Calculated properties

Task: estimate the mBEEF result for Ba2AgLiTe2F2 (P-4m2).
Answer: strong-absorption edge at α = 10 × 10⁴ cm⁻¹ 3.221 eV, R(589 nm) 18.38 %, 589 nm refractive index 2.501, extinction coefficient k at 589 nm 0.000, 193 nm refractive index 1.362 and extinction coefficient k at 193 nm 1.551

Task: estimate the PBEsol result for alpha-W.
Answer: electronic density of states near the Fermi level (within about 0.4 eV) 0.493 states/eV per atom and maximum zone-centre phonon frequency ω_max of the modelled cell 175.9 cm⁻¹

Q: What does HSE06 give for Cd4S2SeTe (I-42m, no. 121)?
A: The mean atomic volume is 28.6 Å³ per atom.

Q: What does PET-OMat-S (machine-learned potential) give for ZrHf2Ge2 (P4/mbm, no. 127) (fixed Hf2VGe2 cell)?
A: The single-crystal elastic constant C44 is 115.1 GPa, the Poisson's ratio from the Hill-averaged bulk and shear moduli is 0.281, the longitudinal acoustic velocity (polycrystalline average) is 5.332 km/s, the polycrystalline transverse sound velocity is 2.941 km/s and the θ_D from the mean sound velocity is 376.3 K.

Q: What does SevenNet-0 (machine-learned potential) give for Mo6W2Nb3Ta (Immm, no. 71) (at a pressure of 9 GPa)?
A: The mean atomic volume is 16.1 Å³ per atom.

Q: What does vdW-DF3-opt1 give for CoCrTe (Cmcm, no. 63) (at a pressure of 4 GPa)?
A: The electronic density of states near the Fermi level (within about 0.2 eV) is 0.551 states/eV per atom.

Task: estimate the r²SCAN+D3(BJ) result for C14H8S2 (P21/c, no. 14) (fixed C14H8Se2 cell) (remark: doubtful).
Answer: average electron effective mass 2.59 m_e

Task: estimate the PBEsol result for Bi2TeO6 (Aea2).
Answer: mean atomic volume 13.5 Å³ per atom

Q: What does rev-vdW-DF2 give for HfSSe (P63mc, no. 186)?
A: The incompressibility is 36 GPa.

Q: What does r2SCAN give for SrCd3Ga2 (P6/mmm) (on the lattice of SrAg3Ga2)?
A: The mean nearest-neighbour (NN) spacing is 2.829 angstrom and the ⟨d⟩ from the Cd site to its 8 NNs is 2.811 angstrom.

Q: What does WC give for TiCoRuNb (F-43m, no. 216) (remark: not the ground state)?
A: The electronic density of states near the Fermi level (within about 0.2 eV) is 0.722 states/eV per atom, the mean magnitude of the group velocity on the Fermi surface is 3.205 10⁵ m/s, the electron spin polarization in an energy window around E_F is 27.99 % and the largest local magnetic moment (spin contribution) is 1.215 μ_B.

Task: estimate the r2SCAN result for CaBa2N2 (I4/mmm, no. 139).
Answer: mean atomic volume 25.9 Å³ per atom

Q: What does RPA@r²SCAN give for LiCu3 (Pm-3m, no. 221) (remark: doubtful: it includes the strain energy of another functional's geometry)?
A: The formation energy from the elements is -0.02 eV atom⁻¹.

Task: estimate the r²SCAN0+SOC result for BAlAs2 (P3m1, no. 156).
Answer: calculated direct band gap 1.433 eV

Task: estimate the OFR2 result for TaNbCo6 (Pmm2).
Answer: magnetic moment per atom 0.70 Bohr magnetons per atom

Task: estimate the r2SCAN result for NiTa2Si2 (P4/mbm, no. 127).
Answer: incompressibility 218 GPa

Q: What does HSE06 give for Ga6PAs5 (C2, no. 5) (uniaxial strain ∥ [100]: +3%)?
A: The mean atomic volume is 22.8 Å³ per atom.

Q: What does LDA give for Al2Si2O7 (Fd-3m)?
A: The mean atomic volume is 8.2 Å³ per atom.

Q: What does PBEsol give for Na4Li4HfSnO8 (P-1) (remark: doubtful)?
A: The direction-averaged hole mass m_h (harmonic mean) is 1.439 m_e.

Q: What does N12 give for Hg4SSe2Te (R3m) (-0.75% biaxial strain in the (10-10) plane)?
A: The E(ε) − E(0) is 0.677 meV atom⁻¹ and the average in-plane normal stress (+ tensile, − compressive) is -0.464 GPa.

Q: What does r2SCAN give for Ir4SiGe (Pmn21, no. 31)?
A: The lattice parameter a is 4.023 angstrom, the unit-cell parameter b is 5.344 angstrom, the c is 7.732 angstrom, the density is 17.37 g/cm³, the mean nearest-neighbour (NN) spacing is 2.453 angstrom and the minimum first-shell coordination distance d_min of Si is 2.402 angstrom.

Experiment gives ZrO2 (phase not stated) a static permittivity of 24 (approximate, gate dielectric).
Q: What does PBEsol give for anatase-type ZrO2 (I41/amd, no. 141)?
A: The static relative permittivity is 15.5.

Q: What does HSE06 give for AgHg2GaSe2S2 (P1) (on the lattice of AgHg2InSe2S2)?
A: The calculated energy band gap is 0.76 eV.

Q: What does PET-OMat-S (machine-learned potential) give for Al2MgSe4 (P-42m, no. 111) (chemically ordered, P222)?
A: The energy difference ΔE with respect to the P-42m ordered configuration is -0.151 meV atom⁻¹.

Q: What does PET-OMat-S (machine-learned potential) give for Rh5Ta (Cmmm, no. 65) (+1% biaxial (010) strain at constant perpendicular cell length)?
A: The E(ε) − E(0) is 4.844 meV atom⁻¹ and the average in-plane normal stress (+ tensile, − compressive) is 5.167 GPa.

Measurements on unstrained MgGeO3 (perovskite, Pnma) find a bulk modulus of 229 GPa.
Q: What does rigid-ion Morse (force field) give for MgGeO3 (Pnma) (on the lattice of MgSiO3)?
A: The incompressibility is 315 GPa.

When Mg2GeO4 (Pnma) is measured, the transverse speed of sound is 4.22 km/s (polycrystal, 98.3% dense, 293 K, ultrasonic). When Mg2GeO4 (olivine structure, Pnma) is measured, the longitudinal speed of sound is 7.4 km/s (polycrystal, bulk density 4.028 g/cm3). When Mg2GeO4 (spinel, Fd-3m) is measured, the shear modulus is 110 GPa (single crystal, 298 K).
Task: estimate the MACE-MPA-0+D3(BJ) (machine-learned potential) result for Mg2GeO4 (C2/m, no. 12).
Answer: G_VRH 70.75 GPa, isotropic Young's modulus in the Voigt–Reuss–Hill (VRH) scheme 182.1 GPa, Poisson's ratio from the Hill-averaged bulk and shear moduli 0.287, longitudinal acoustic velocity (polycrystalline average) 7.352 km/s, polycrystalline transverse sound velocity 4.019 km/s and θ_D from the mean sound velocity 618.7 K

Q: What does r2SCAN give for PtNb2 (P4/nmm, no. 129)?
A: The formation energy from the elements is -0.43 eV atom⁻¹.

Q: What does HISS give for MnCa2O3Br (P4/nmm, no. 129) (remark: not the ground state)?
A: The magnetic moment per atom is 0.57 Bohr magnetons per atom.

Task: estimate the PBEsol result for SnHgSe (P4/nmm, no. 129).
Answer: mean atomic volume 26.0 Å³ per atom

Task: estimate the PBEsol result for hcp Ru (remark: without LO-TO splitting).
Answer: ω_max(Γ) 269 cm⁻¹

Task: estimate the LAK result for VFeRhPt (Pmmm) (at 6 GPa) (remark: doubtful).
Answer: mean atomic volume 13.9 Å³ per atom